DFT results

When Cs2NaIrO6 (cesium sodium iridium oxide) in Fm-3m is calculated with DFT (PBEsol), the bulk modulus is 43 GPa. We ran hybrid DFT (HSE06) on Sc2ZrIn in P4/mmm (-1% biaxial strain in the (001) plane) and found that its density of states within about 0.2 eV of the Fermi level is 0.666 states/eV per atom, its mean Fermi velocity is 3.904 10⁵ m/s, its energy relative to the unstrained cell is 0.727 meV/atom and its mean in-plane stress, positive in tension is -0.729 GPa. When Sr4TiSnO8 in C2/m is calculated with SG4 (remark: doubtful), the hole mass (harmonic mean over directions) is 1.523 m_e. When Nb2Ta3 intermetallic in C2/m is calculated with DFT (r2SCAN), the lattice constant a is 13.64 Å, the lattice constant b is 4.662 Å, the lattice constant c is 2.868 Å, the density is 13.41 g/cm³, the mean distance to the nearest neighbour is 2.839 Å and the β of the conventional cell is 98.31 °. When Ba4SeS5 in Cm is calculated with OFR2, the calculated band gap is 1.8 eV. When ZnIn2 in I4/mcm is calculated with WC, the lowest optical phonon at the zone centre (negative if imaginary) is 53.93 cm⁻¹. When indium orthophosphate (InPO4) in I41/amd is calculated with HSE06+BSE, the refractive index at 589 nm with excitons is 1.873. Experiment gives InPO4 (orthorhombic, Cmcm) a refractive index of 1.608 (least principal value). We ran vdW-DF on HgAl2 intermetallic in Fm-3m (at the lattice parameters of AuAl2) and found that its density of states within about 0.2 eV of the Fermi level is 0.246 states/eV per atom and its mean Fermi velocity is 10.56 10⁵ m/s. We ran DFT (PBEsol) on Ta2Fe3Mn intermetallic in R-3m (remark: doubtful) and found that its elastic constant C13 is 137.6 GPa, its elastic constant C33 is 356.8 GPa, its elastic constant C44 is 112.4 GPa, its largest spin moment on one atom is 0.710 μB, its Poisson's ratio (Hill average) is 0.284 and its longitudinal speed of sound in a polycrystal is 5.486 km/s. We ran HSE06+D3(BJ) on NbSnS2Se2 in P-3m1 (biaxial ε∥ = +1.2%, (0001) plane) and found that its volume is 21 Å³/atom. We ran optB86b-vdW on alpha-cristobalite GeO2 in P41212 (+0.75% uniaxial strain along [100]) and found that its calculated smallest direct gap is 3.504 eV. As measured, unstrained GeO2 (rutile, P42/mnm) has a band gap of 4.68 eV. When AgHg2AlS4 (silver mercury aluminum sulfide) in I-42m is calculated with DD-r2SCANH, the calculated smallest direct gap is 1.757 eV. We ran MACE-MPA-0 (machine-learned potential) on DyCoSi3 (dysprosium cobalt silicide) in I4mm (remark: without LO-TO splitting) and found that its top optical phonon is 389 cm-1. We ran hybrid DFT (HSE06) on CaIr2SiGe in I4mm and found that its elastic constant C33 is 215.4 GPa, its elastic constant C44 is 76.63 GPa, its Poisson's ratio (Hill average) is 0.237, its longitudinal speed of sound in a polycrystal is 5.106 km/s, its transverse speed of sound in a polycrystal is 2.998 km/s and its elastic Debye temperature is 383.5 K. We ran PET-OMat-S (machine-learned potential) on D019 Fe3Sn in P63/mmc (+1% uniaxial strain along [1-100]) and found that its volume is 14 Å³/atom. When unstrained Fe3Sn (P63/mmc) is measured, the volume is 13.98 Å³/atom (diffraction). We ran DFT (PBEsol) on YSc2Pt6Pd3 intermetallic in C2/m and found that its density of states within about 0.4 eV of the Fermi level is 0.685 states/eV per atom, its shear modulus (Hill average) is 83.14 GPa, its Young's modulus (Hill average) is 218.5 GPa, its highest zone-centre vibration of the computed cell is 233.8 cm⁻¹, its energy of mixing from YPt2Pd and ScPt2Pd in the P4/mmm structure is 9.880 meV/atom and its Poisson's ratio (Hill average) is 0.314.